Computed values

## ferroelectric TaLiO3, neutral Li self-interstitial (Li_{i}), 40-atom cell
HSE03 results
computed largest Eg near the Fermi energy: 4.487 eV
computed electronic gap between occupied and empty levels: 0.000 eV
total spin magnetic moment of the cell: 1 μ_B
maximum atom-resolved spin moment: 0.098 μ_B
observed: undoped TaLiO3 (R3c): band gap = 4.8 eV

## monoclinic Al2Ga2As3P in Pm, Si on the As site (SiAs) (site 3 of 3), 8.33% Si
PBE+D3 results
computed largest Eg near the Fermi energy: 0.828 eV
computed electronic gap between occupied and empty levels: 0.000 eV

## monoclinic PbSnGe2Se4 in Pm, Sb on the Ge site (SbGe) (site 2 of 2), under +2.25% of biaxial strain in the (001) plane (on the ordered crystal's own axes), 1 in 8
r2SCAN+rVV10 results
computed largest Eg near the Fermi energy: 0.682 eV
computed electronic gap between occupied and empty levels: 0.000 eV

## trigonal Hf3S5Se in P3m1, Te on the S site (TeS) (site 5 of 5), 1 in 20
HSE06@PBE results
computed largest Eg near the Fermi energy: 1.242 eV
computed electronic gap between occupied and empty levels: 1.242 eV
observed: undoped Hf3S5Se (alloy, P-3m1): band gap = 1.73 eV (300 K, optical absorption edge)

## eitelite MgNa2C2O6, Pb on the Na site (PbNa), 1 in 8
GGA-PBEsol results
computed largest Eg near the Fermi energy: 2.661 eV
computed electronic gap between occupied and empty levels: 0.454 eV

## monoclinic Al3GaN4 in Pm
HSE06@PBE results
computed largest Eg near the Fermi energy: 4.713 eV
computed electronic gap between occupied and empty levels: 4.713 eV
observed: Al0.75Ga0.25N (alloy, wurtzite, P63mc): band gap = 5.25 eV (film, 300 K, deep-UV photoluminescence)

## orthorhombic Al3In3Sc2N8 in Cmm2, neutral antisite In on the Sc sublattice (InSc) (site 1 of 2), 32-atom cell
HSE06 hybrid DFT results
computed largest Eg near the Fermi energy: 2.499 eV
computed electronic gap between occupied and empty levels: 2.499 eV

## orthorhombic ZrHfO4 in Pmn21, neutral antisite Zr on the Hf sublattice (ZrHf), 24-atom cell
GLLB-SC results
computed largest Eg near the Fermi energy: 6.768 eV
computed electronic gap between occupied and empty levels: 6.768 eV

## Ge2SSe in Pmn21, neutral S-on-Se antisite, 32-atom cell
DFT-LDA results
computed largest Eg near the Fermi energy: 0.843 eV
computed electronic gap between occupied and empty levels: 0.843 eV
observed: undoped Ge2SSe (alloy, Pnma): band gap = 1.38 eV (polarised absorption and photoreflectance)

## Mg3ZnTe4 in P-43m
HSE06@PBE results
computed largest Eg near the Fermi energy: 2.599 eV
computed electronic gap between occupied and empty levels: 2.599 eV

## rhombohedral In2TeSe in R3m, neutral antisite Se on the Te sublattice (SeTe), 28-atom cell
PBE+D3 results
computed largest Eg near the Fermi energy: 0.251 eV
computed electronic gap between occupied and empty levels: 0.251 eV

## In6P5Sb in P1, neutral P-on-In antisite (site 5 of 6), 36-atom cell
r2SCAN meta-GGA results
computed largest Eg near the Fermi energy: 0.584 eV
computed electronic gap between occupied and empty levels: 0.584 eV
observed: In6P5Sb (alloy, F-43m): band gap = 1.03 eV (film, 10 K, fit to optical absorption spectrum)

## CuAu-ordered AlGaN2
HSE06@PBE results
computed largest Eg near the Fermi energy: 4.183 eV
computed electronic gap between occupied and empty levels: 4.183 eV

## MoWS4 in P-6m2, Sb substituting for Mo, 1 in 4
WC results
computed largest Eg near the Fermi energy: 0.414 eV
computed electronic gap between occupied and empty levels: 0.000 eV
observed: undoped MoWS4 (alloy, P63/mmc): band gap = 1.4 eV (photoluminescence at ambient conditions)

## orthorhombic TiSiO4 in Cmmm, neutral antisite Ti on the Si sublattice (TiSi), under -2% of biaxial strain in the (001) plane (on the ordered crystal's own axes), 24-atom cell
GGA-PBE results
computed largest Eg near the Fermi energy: 1.456 eV
computed electronic gap between occupied and empty levels: 1.456 eV

## Mg2Zn5O7 in R3m
r2SCAN meta-GGA results
computed largest Eg near the Fermi energy: 1.543 eV
computed electronic gap between occupied and empty levels: 1.543 eV

## rhombohedral Li6SbAs in R-3m, neutral As-site vacancy (VAs), 32-atom cell
GGA-PBEsol results
remark: doubtful: the moment doesn't fit the electron count, so bands are partly filled on this k-mesh
computed largest Eg near the Fermi energy: 0.372 eV
computed electronic gap between occupied and empty levels: 0.000 eV

## rhombohedral ZnHgSeTe in R3m, Cu on the Hg site (CuHg), 1 in 7
HSE06 hybrid DFT results
computed largest Eg near the Fermi energy: 0.353 eV
total spin magnetic moment of the cell: 1.004 μ_B
maximum atom-resolved spin moment: 0.137 μ_B

## trigonal SnGeC2 in P3m1
PBE+D3(BJ) results
computed largest Eg near the Fermi energy: 1.313 eV
computed electronic gap between occupied and empty levels: 1.313 eV

## MoS2, As substituting for S in a sheet, 1 in 24
r2SCAN meta-GGA results
computed largest Eg near the Fermi energy: 1.627 eV
computed electronic gap between occupied and empty levels: 0.000 eV

## rhombohedral AlInPAs in R3m, Pb on the Al site (PbAl), 1 in 7
mBJ results
computed largest Eg near the Fermi energy: 1.205 eV
computed electronic gap between occupied and empty levels: 0.000 eV

## monoclinic NbTa3O10 in Cm
HSE06@PBE results
computed largest Eg near the Fermi energy: 3.762 eV
computed electronic gap between occupied and empty levels: 3.762 eV

## orthorhombic GeSiO4 in Cmmm
DFT-LDA results
computed largest Eg near the Fermi energy: 2.956 eV
computed electronic gap between occupied and empty levels: 2.956 eV

## trigonal Al2InScN4 in P3m1
r2SCAN meta-GGA results
computed largest Eg near the Fermi energy: 1.956 eV
computed electronic gap between occupied and empty levels: 1.956 eV